DFT results

With WC, we obtain for AuCd4 (I4/m) a density of states N(E) averaged over approximately E$_{F}$ ± 0.2 eV of 0.368 states/eV per atom.

Calculations on RuRh$_{2}$CoAl$_{4}$ (R-3m, no. 166) with LDA yield a density of states N(E) averaged over approximately E$_{F}$ ± 0.2 eV of 0.196 states/eV per atom.

With PBEsol, we obtain for LaNi$_{2}$GeSb (P4/nmm, no. 129) a density of states N(E) averaged over approximately E$_{F}$ ± 0.2 eV of 0.477 states/eV per atom.

Calculations on Y$_{6}$Te$_{2}$S (C2/m, no. 12) (on the lattice of In6Te2S) with MS0 yield a density of states N(E) averaged over approximately E$_{F}$ ± 0.2 eV of 0.829 states/eV per atom.

Calculations on LuGaSn$_{2}$ (P4/nmm, no. 129) with PBEsol yield a density of states N(E) averaged over approximately E$_{F}$ ± 0.2 eV of 0.414 states/eV per atom, a polycrystalline shear modulus in the Voigt-Reuss-Hill approximation of 24.48 GPa, a VRH-averaged elastic modulus E of 65.56 GPa, a C11 of 90.38 GPa, a C12 of 63.78 GPa and a C13 of 48.85 GPa.

Calculations on Sc$_{4}$Co$_{3}$ (R-3m, no. 166) with LDA yield a density of states N(E) averaged over approximately E$_{F}$ ± 0.2 eV of 0.599 states/eV per atom.

With rev-vdW-DF2, we obtain for Al$_{2}$NAs (Pmma, no. 51) a density of states N(E) averaged over approximately E$_{F}$ ± 0.2 eV of 0.030 states/eV per atom.

Calculations on Rh$_{5}$Pt (P-62m, no. 189) with PBEsol yield a density of states N(E) averaged over approximately E$_{F}$ ± 0.2 eV of 1.742 states/eV per atom, a polycrystalline shear modulus in the Voigt-Reuss-Hill approximation of 109.5 GPa, a VRH-averaged elastic modulus E of 292.0 GPa, a C11 of 479.4 GPa, a C12 of 182.2 GPa and a C13 of 214.1 GPa.

With PBEsol, we obtain for CrPt4Au3 (I4/mmm) (on the lattice of CrPt4Cu3) a density of states N(E) averaged over approximately E$_{F}$ ± 0.2 eV of 0.654 states/eV per atom, a spin polarization around the Fermi energy of 31.52 % and a maximum spin magnetic moment on a single atom of 2.301 μ_B.

Calculations on Ir2Co3PtAl2 (Pmmm) (+0.5% biaxial strain in the (001) plane) with PBEsol yield a density of states N(E) averaged over approximately E$_{F}$ ± 0.2 eV of 1.201 states/eV per atom, a spin polarization around the Fermi energy of -27.92 %, a maximum spin magnetic moment on a single atom of 1.564 μ_B, a ΔE vs. the undeformed cell of 0.498 meV atom⁻¹ and a mean biaxial stress (tension positive) of 1.165 GPa.

Calculations on Ti3V2N4 (C2/m) (at 4 GPa) with PBEsol yield a density of states N(E) averaged over approximately E$_{F}$ ± 0.2 eV of 0.301 states/eV per atom, a polycrystalline shear modulus in the Voigt-Reuss-Hill approximation of 170.4 GPa, a VRH-averaged elastic modulus E of 423.5 GPa, a ν$_{H}$ of 0.243, a speed of sound (longitudinal, polycrystalline) of 9.330 km s⁻¹ and a transverse elastic wave velocity in the polycrystal of 5.437 km s⁻¹.

Calculations on NpCo2 (Fd-3m) with PBEsol+SOC yield a density of states N(E) averaged over approximately E$_{F}$ ± 0.2 eV of 2.063 states/eV per atom, a maximum spin magnetic moment on a single atom of 2.022 μ_B and a magnitude of the largest atomic orbital magnetic moment of 1.423 μ_B. Experiment gives it an ordered moment of 0.5 μB (powder, for Np, 5 K, polarized neutron diffraction at 60 kOe).